{"compound": "wurtzite ZnO", "space_group": "P63mc", "system": "-1.5% biaxial strain in the (0001) plane", "method": "PET-MAD-S 1.6 (machine-learned potential)", "remark": "without LO-TO splitting", "highest optical phonon frequency at Γ [cm⁻¹]": 559, "experiment": "ZnO (P63mc): highest zone-centre phonon = 552 cm⁻¹ (the silent B1 mode, at 10 K, by inelastic neutron scattering, on a single crystal)"}
{"compound": "Ag3Cu2NiSn2", "space_group": "No. 6", "method": "PET-OMat-S (machine-learned potential)", "remark": "without LO-TO splitting", "highest optical phonon frequency at Γ [cm⁻¹]": 185}
{"compound": "ordered In0.5Ga0.5S", "space_group": "No. 187", "system": "using the InGaSe2 cell parameters", "method": "PET-OMat-S+D3(BJ) (machine-learned potential)", "remark": "without LO-TO splitting", "highest optical phonon frequency at Γ [cm⁻¹]": 298}
{"compound": "MoTiN2", "space_group": "R3m", "method": "PET-OMAD-S (machine-learned potential)", "remark": "without LO-TO splitting", "highest optical phonon frequency at Γ [cm⁻¹]": 822}
{"compound": "PtSiTa", "space_group": "No. 216", "method": "WC", "remark": "without LO-TO splitting", "highest optical phonon frequency at Γ [cm⁻¹]": 246}
{"compound": "Pd5TlSe", "space_group": "P4/mmm", "method": "MACE-MPA-0 (machine-learned potential)", "remark": "without LO-TO splitting", "highest optical phonon frequency at Γ [cm⁻¹]": 166}
{"compound": "AgOSY", "space_group": "No. 119", "method": "PET-MAD-S 1.6 (machine-learned potential)", "remark": "without LO-TO splitting", "highest optical phonon frequency at Γ [cm⁻¹]": 399}
{"compound": "AsHgNSi", "space_group": "No. 156", "method": "MACE-MPA-0 (machine-learned potential)", "remark": "without LO-TO splitting", "highest optical phonon frequency at Γ [cm⁻¹]": 805}